Computed values

PBEsol predicts that Sn3Sb [Pm, #6] (on the lattice of Bi3Sb) has an electronic DOS in a window of about ±0.2 eV centered on the Fermi energy of 0.678 states/eV per atom. PBEsol predicts that a 2D sheet of VSSe (on the lattice of MoSSe) has an average nearest-neighbor distance of 2.376 Å, a thickness d from the bottommost to the topmost atom of 3.061 Å and an avg. NN distance at the V site (6 neighbors) of 2.402 Å. LDA predicts that Sn2CdPb3Te6 [Cmmm, #65] (remark: doubtful) has an electronic DOS in a window of about ±0.4 eV centered on the Fermi energy of 0.117 states/eV per atom. PBE predicts that BaPbOS [R3m] has a formation energy of -1.49 eV per atom. MACE-MPA-0 (machine-learned potential) gives ordered Ga0.5In0.5CuO2 [P2/m, #10] a formation energy of -1.35 eV per atom. PBEsol gives SnGe5Si10 [P1] a computed bandgap of 0.36 eV. r2SCAN predicts that Ta2CSi [R-3m, #166] has a formation energy of -0.38 eV per atom. PBE gives IrFeP [Amm2, #38] (-1% biaxial strain in the (001) plane) (remark: doubtful) an electronic DOS in a window of about ±0.2 eV centered on the Fermi energy of 0.367 states/eV per atom and an electron spin polarization in an energy window around EF of -59.90 %. r²SCAN+rVV10 predicts that NbScPb2O6 [Pmm2, #25] (remark: doubtful) has a hole effective mass mh* harmonically averaged over directions of 0.577 m0. PBE gives ScTaO4 [I-4m2] a hole effective mass mh* harmonically averaged over directions of 1.905 m0. PBE gives ScGaAl2N4 [P-42m] a CBM effective mass of 0.29 m0. MACE-MPA-0 (machine-learned potential) predicts that YAgCs2Br6 [Fm-3m, #225] has a cell volume per atom of 37.2 Å^3/atom. PBE predicts that ordered ScGa0.5Al0.5O3 [R3, #146] has a hole effective mass mh* harmonically averaged over directions of 1.854 m0. Tersoff (force field) predicts that hexagonal-diamond Ge [P6_3/mmc, #194] (-2.4% biaxial strain in the (10-10) plane) has an E_strained − E_unstrained of 15.03 meV atom⁻¹ and a mean in-plane stress σ∥ (positive = tensile) of -4.595 GPa. PBEsol predicts that zinc-blende CdSe [F-43m] (at 2 GPa) has a cell volume per atom of 27.3 Å^3/atom. Experimentally, CdSe (P63mc) at ambient pressure has a volume of 28.05 Å³/atom (diffraction). SevenNet-l3i5 (machine-learned potential) predicts that InScO3 [Pm-3m] has a longitudinal acoustic velocity (polycrystalline average) of 5.611 km/s, an aggregate shear-wave velocity VS of 2.443 km/s and a θD from elastic constants of 345.3 K.